DFT results

* Ag$_2$Au$_3$Cd$_3$ (space group C2/m): PBEsol+D3(BJ) calculated E$_{gap}$ 0.00 eV
* Sn2MnO4 (space group P42/mbc): PBEsol (remark: not the ground state) DOS near E$_F$ (about ±0.4 eV) 0.199 states/eV per atom, spin polarization near the Fermi level -14.88 %, maximum local spin moment 2.475 μB
* GaInNa$_2$S$_4$ (space group I$\bar{4}$): r2SCAN+D3(BJ) calculated E$_{gap}$ 2.85 eV
* Y$_4$Sb$_2$S$_3$ (space group P$\bar{3}$m1): rVV10 stiffness matrix element C33 50.07 GPa, stiffness matrix element C44 9.26 GPa, ν$_H$ 0.318, polycrystalline longitudinal elastic wave velocity v$_l$ 3.638 km s⁻¹, isotropic aggregate V$_S$ 1.879 km s⁻¹, Debye temperature derived from elastic moduli 206.7 K
* Sn$_2$In$_3$ (space group P$\bar{3}$m1): HSE03 mean atomic volume 29.2 Å^3/atom
* Pb2SiGe3 (space group Cm), at 4 GPa: r2SCAN min. optical phonon freq. at Γ (imag. as negative) 36.75 1/cm
* CuCo$_3$Ta$_2$ (space group R$\bar{3}$m), +6.75% shear deformation between [0001] and [1$\bar{1}$00]: WC DOS near E$_F$ (about ±0.2 eV) 1.066 states/eV per atom, ΔE vs. the undeformed cell 18.80 meV per atom, stress in shear 7.276 GPa
* BaTiSe3 (space group P4mm): SOGGA calculated E$_{gap}$ 0.00 eV [measured: BaTiSe3 (P31c): band gap = 0.2 eV (lowest absorption edge in polarised infrared transmission)]
* In$_3$AsSb$_2$ (space group Imm2): PET-MAD-S 1.6 (machine-learned potential) formation energy -0.27 eV atom⁻¹
* TaZrMg (space group Cmme): TM DOS near E$_F$ (about ±0.2 eV) 0.983 states/eV per atom
* ordered Zr$_{0.25}$Hf$_{0.75}$C (space group Cmmm), using the ZrTa$_3$C$_4$ cell parameters: SOGGA DOS near E$_F$ (about ±0.2 eV) 0.138 states/eV per atom
* CaBa$_2$Cl$_6$ (space group P$\bar{6}$2m), using the Ba$_2$SrCl$_6$ cell parameters: HSE06 calculated E$_{gap}$ 5.65 eV
* Ir$_2$LaGeSi (space group I4mm): r2SCAN+rVV10 mean atomic volume 18.0 Å^3/atom
* AlZn$_2$MgCa (space group I$\bar{4}$m2): MACE-MPA-0 (machine-learned potential) (remark: without LO-TO splitting) highest phonon wavenumber at q = 0 (without LO–TO splitting) 234 1/cm
* Cd$_2$MgS$_3$ (space group Immm), +4.5% shear deformation between [010] and [001]: r2SCAN ΔE vs. the undeformed cell 5.163 meV per atom, stress in shear 1.882 GPa
* CdSrBaAs$_2$ (space group Cmc2$_1$), -2% (001) biaxial strain: mBJ calculated E$_{gap}$ 1.34 eV
* Li2AgSn (space group F-43m): AM05 DOS near E$_F$ (about ±0.2 eV) 0.259 states/eV per atom, mean Fermi velocity ⟨v$_F$⟩ 10.37 10⁵ m/s, orientationally averaged unscreened plasma frequency 6.584 eV, orientationally averaged ρλ figure of merit 11.96 10⁻¹⁶ Ω m²
* Ga$_3$SeS$_2$ (space group P$\bar{1}$): rVV10 (remark: doubtful: it relaxed to a cell whose proportions differ from the given one's by over 8%) mean atomic volume 23.6 Å^3/atom
* In$_2$ScNaCl$_6$ (space group R3): r2SCAN mean atomic volume 27.4 Å^3/atom
* ordered GaP$_{0.5}$Sb$_{0.5}$ (space group R3m): revPBE0+SOC calculated smallest valence-to-conduction band gap at the same k-point 0.682 eV
* KMgCuSe2 (space group P2/c): PBEsol mean atomic volume 25.5 Å^3/atom
* TiCsO$_6$I (space group P312): DSH calculated smallest valence-to-conduction band gap at the same k-point 5.697 eV
* V$_2$W$_3$C$_5$ (space group P$\bar{6}$m2): optB86b-vdW DOS near E$_F$ (about ±0.2 eV) 0.548 states/eV per atom
* Cu$_2$WTa (space group Pm): PET-OMat-S (machine-learned potential) min. optical phonon freq. at Γ (imag. as negative) 69.05 1/cm